r2SCAN meta-GGA gives Cs$_2$Rb$_4$Mn$_2$O$_5$ [C2/m] a net magnetic moment of 0.00 μB per atom.

PBE+U predicts that Na$_{11}$Li$_3$Co$_2$O$_9$ [P3] has a net magnetic moment of 0.24 μB per atom.

DFT (PBE) gives AgScV2O6 [P4/mmm] (remark: doubtful) a net magnetic moment of 0.18 μB per atom.

HSE06 hybrid DFT predicts that CrTaO$_4$ (chromium tantalate) [Cmmm] (under biaxial strain of -3% in the (001) plane) has a net magnetic moment of 0.50 μB per atom.

r2SCAN+rVV10 predicts that CuF2 [Pbca] (+0.5% uniaxial strain along [100]) has a net magnetic moment of 0.00 μB per atom.

DFT-LDA gives V2Te3 [R-3] (-1% biaxial strain in the (0001) plane) a net magnetic moment of 0.74 μB per atom.

PBE+U predicts that Ag2CrMn3O8 [R-3m] has a net magnetic moment of 0.93 μB per atom.

DFT (PBE) gives CoGa$_2$ [P4/mmm] (keeping the AgGa$_2$ lattice) a net magnetic moment of 0.15 μB per atom.

DFT (PBEsol) gives hexagonal iron germanide (opposite spins on successive (0001) layers) a net magnetic moment of 0.00 μB per atom. Experimentally, FeGe (cubic B20, P213) has a saturation moment per atom of 0.5 μB.

r2SCAN meta-GGA predicts that Li$_2$ScCoF$_7$ [Imma] has a net magnetic moment of 0.00 μB per atom.

r2SCAN meta-GGA predicts that Zn$_3$Fe$_4$O$_6$F$_6$ [I$\bar{4}$2m] has a net magnetic moment of 0.00 μB per atom.

HSE06 hybrid DFT predicts that Cu$_2$TlSe$_2$O$_{10}$ [C2/m] (under biaxial strain of -1.5% in the (001) plane) has a net magnetic moment of 0.07 μB per atom.

r2SCAN+rVV10 predicts that CoFePdNi$_5$ [P4/mmm] has a net magnetic moment of 1.15 μB per atom.

DFT (PBE) predicts that MnCoNi$_2$ [F$\bar{4}$3m] has a net magnetic moment of 1.46 μB per atom.

DFT-LDA gives TiV$_2$NbO$_8$ [Pmmm] a net magnetic moment of 0.22 μB per atom.

DFT-LDA gives Cu$_2$FeSnS$_4$ (CFTS) [Fmm2] (uniaxially strained by +1.5% along [100]) a net magnetic moment of 0.00 μB per atom.

r2SCAN meta-GGA gives RuNi [P4/mmm] (keeping the RuIr lattice) a net magnetic moment of 1.35 μB per atom.

DFT (PBE) gives MnIrPt$_4$Al$_2$ [R$\bar{3}$m] a net magnetic moment of 0.52 μB per atom.

r2SCAN meta-GGA gives Zn$_4$Co$_6$O$_{13}$ [Fmm2] a net magnetic moment of 0.00 μB per atom.

r2SCAN meta-GGA gives SrMnSbF [P4/nmm] (+1.5% biaxial strain in the (001) plane) a net magnetic moment of 0.00 μB per atom.

LDA (VWN) gives AgCrTe$_2$ [R3m] (under biaxial strain of +2% in the (0001) plane) a net magnetic moment of 0.75 μB per atom.

DFT (PBEsol) predicts that CoNiB [Fmmm] has a net magnetic moment of 0.19 μB per atom.

PBEsol+U gives double perovskite Ba₂CoMoO₆ (at 10 GPa) a net magnetic moment of 0.30 μB per atom.

DFT (PBEsol) gives L12 Fe$_3$Ni a net magnetic moment of 1.55 μB per atom.

DFT-LDA gives TiWCo3Ni3 [Pmm2] a net magnetic moment of 0.00 μB per atom.

AM05 predicts that manganese titanate-I has a net magnetic moment of 0.00 μB per atom.

DFT-LDA gives Fe2Pt3 [R-3m] (spins alternating (11-20) planes) (remark: doubtful) a net magnetic moment of 0.00 μB per atom.

DFT (PBEsol) gives MnFe$_3$ [P4/mmm] a net magnetic moment of 1.81 μB per atom.

WC gives Fe$_2$Co$_5$Pt$_3$ [P3m1] a net magnetic moment of 1.42 μB per atom.

WC predicts that Co$_3$Pt$_3$Al$_2$ [Fmmm] (opposite spins on successive (001) layers) has a net magnetic moment of 0.00 μB per atom.

r2SCAN meta-GGA gives Sr$_4$RhMnO$_8$ [P4/mmm] a net magnetic moment of 0.31 μB per atom.

DFT (PBEsol) gives Sr2ZrRuO6 [I4/m] (at 1.5 GPa) a net magnetic moment of 0.20 μB per atom.